Simulation summary

## Ce₃In₄LaPt₁₆ (space group P-43m)
MACE-MPA-0 (machine-learned potential) results
isotropic shear modulus μ (Hill approximation): 54.93 GPa
VRH Young's modulus: 147.4 GPa
highest zone-center phonon frequency of the computed cell: 216.1 1/cm
energy of mixing ΔE_mix (reference states: CePt₄In and LaPt₄In, both in space group F-43m): 1.024 meV atom⁻¹
Poisson's ratio (Voigt–Reuss–Hill average): 0.342
isotropic aggregate V_P: 3.892 km s⁻¹

## rutile F₂Mg (space group P4₂/mnm)
r2SCAN results
isotropic shear modulus μ (Hill approximation): 54.84 GPa
VRH Young's modulus: 140.1 GPa
elastic stiffness c11: 143.3 GPa
elastic stiffness c12: 95.87 GPa
elastic stiffness c13: 65.24 GPa
elastic stiffness c33: 208.3 GPa
measured: shear modulus 55.06 GPa (rutile, polycrystal, 298 K, ultrasonic pulse), Young's modulus 139 GPa, C11 138 GPa (single crystal), C12 90.03 GPa (single crystal, 300 K), C13 62 GPa (single crystal), C33 204.9 GPa (single crystal, 300 K)

## AsGa₂InN₂ (space group P3m1)
SevenNet-l3i5 (machine-learned potential) results
isotropic shear modulus μ (Hill approximation): 32.90 GPa
VRH Young's modulus: 88.08 GPa
elastic stiffness c11: 132.5 GPa
elastic stiffness c12: 63.10 GPa
elastic stiffness c13: 64.02 GPa
elastic stiffness c33: 179.7 GPa

## GeO₈SiZr₂ (space group I-4m2)
r2SCAN results
isotropic shear modulus μ (Hill approximation): 97.98 GPa
VRH Young's modulus: 255.8 GPa
elastic stiffness c11: 393.3 GPa
elastic stiffness c12: 76.82 GPa
elastic stiffness c13: 149.6 GPa
elastic stiffness c33: 456.7 GPa